Simulation summary

When YBiO₂I₂ (space group No. 99) is calculated with optB88-vdW, the calculated min. direct gap is 2.015 eV. When post-perovskite MgGeO₃ (space group No. 63) (ε_[010] = +1.5%, uniaxial) is calculated with r²SCAN50, the calculated min. direct gap is 8.269 eV. As measured, unstrained MgGeO3 (Pbca) has an optical gap of 5.68 eV (polycrystal, 295 K, diffuse reflectance). When LiScO₂ (space group No. 141) is calculated with DFT (PBEsol), the calculated min. direct gap is 3.944 eV. We ran hybrid DFT (HSE06) on vacancy-ordered double perovskite Cs₂ZrBr₆ (space group No. 225) (same cell size and shape as Rb₂ZrBr₆) and found that its calculated min. direct gap is 3.817 eV. In the lab, Cs2ZrBr6 (Fm-3m) shows an optical gap of 3.76 eV (nanostructure, UV-visible absorption onset).